fergusonite yttrium niobate / PBE / total magnetic moment per atom: 0.00 μB/atom
Li2 Mo2 O5 Zn1 [Cm, no. 8] / r2SCAN+U / total magnetic moment per atom: 0.00 μB/atom
Ca1 Mn4 O8 [C2/m, no. 12] / r2SCANh / total magnetic moment per atom: 0.00 μB/atom
Co4 Cs3 O8 [P1, no. 1] / r2SCAN+U / total magnetic moment per atom: 0.07 μB/atom
S3 Sc1 Tb1 [R32, no. 155] / r2SCAN (remark: 4f moments left out) / total magnetic moment per atom: 0.00 μB/atom
Fe2SbO6 [C2] / r2SCAN+U / total magnetic moment per atom: 0.11 μB/atom
CoF4 [P21/c] / r2SCAN+U (remark: the magnetic order is undecided) / total magnetic moment per atom: 0.00 μB/atom
Ag3 Nb1 O4 [P2/c, no. 13] / r2SCAN / total magnetic moment per atom: 0.00 μB/atom
H11 La3 Li2 Rb4 [I4mm, no. 107] / PBE / total magnetic moment per atom: 0.00 μB/atom
Ba4 Mn3 Mo1 O12 [R3m, no. 160] / r2SCAN+U (remark: the magnetic order is undecided) / total magnetic moment per atom: 0.25 μB/atom
FeHfN2 [R-3m] / r2SCAN / total magnetic moment per atom: 0.00 μB/atom
Cd3 Cl10 P12 Si13 [P31m, no. 157] / r2SCAN / total magnetic moment per atom: 0.00 μB/atom
Cl5 I1 Nb2 Te2 [P2, no. 3] / r2SCAN+D4 / total magnetic moment per atom: 0.00 μB/atom
Co2 N1 Ti4 [Fd-3m, no. 227] / r2SCAN / total magnetic moment per atom: 0.00 μB/atom
Ba1 Ga1 H1 Sn1 [P3m1, no. 156] / HSE06 / total magnetic moment per atom: 0.00 μB/atom
Cd2 Li1 O4 Tl1 [Cm, no. 8] / r2SCAN / total magnetic moment per atom: 0.00 μB/atom
Hf1 Li1 Se2 [P-3m1, no. 164] / r2SCAN / total magnetic moment per atom: 0.00 μB/atom
F6 Pa1 Tl1 [P42/m, no. 84] / r2SCAN / total magnetic moment per atom: 0.00 μB/atom
silver hexafluorosilicate (Ag2SiF6) [P-3m1, no. 164] / r2SCAN / total magnetic moment per atom: 0.00 μB/atom
Cr1 Ir1 La1 O6 [P312, no. 149] / r2SCAN+U / total magnetic moment per atom: 0.00 μB/atom
barium iron molybdate (Ba2FeMoO6) [I4/mmm, no. 139] / r2SCAN / total magnetic moment per atom: 0.00 μB/atom [expt.: Ba2FeMoO6 (Fm-3m): saturation moment per atom = 0.39 μB (powder, 5 K, SQUID magnetometry at 5 T)]
BaMg2(AsO4)2 [R-3] / r2SCAN / total magnetic moment per atom: 0.00 μB/atom
Cu3 Li1 O8 U1 [P3m1, no. 156] / r2SCAN / total magnetic moment per atom: 0.00 μB/atom
Al4 Ni3 Sc4 Si4 [I4/mmm, no. 139] / PBE / total magnetic moment per atom: 0.00 μB/atom